Crystal, Symmetry, Case, Theory, Calculated band gap E_g [eV], expt.
Ti2S3Te, P3m1, +1% biaxial strain in the (0001) plane, PBE+D3(BJ), 0.00, -
KLiNb2O6, R32, at 4 GPa, HSE06@PBE, 3.89, -
MnNiSSe, "Pmc2_1, orthorhombic", -0.5% [100] uniaxial strain, DFT-PBEsol, 0.00, -
willemite-II Si3N4, -, -, DFT-PBEsol, 3.96, Si3N4 (amorphous): band gap 5.0 eV (298 K)
SnGe2O6, "C222, orthorhombic", fixed Ti2SnO6 cell, PBEsol0, 3.80, -
PbSi3C3Sn, P3m1, +1.6% biaxial strain in the (0001) plane, optB88-vdW, 0.00, -
AuSb2, "Fm-3m, cubic", -, DFT-PBE, 0.00, "AuSb2 (Pa-3): band gap 0 eV (a metal, no gap)"
In2SeS, "C2/m, monoclinic", -, DFT-HSE06, 1.46, -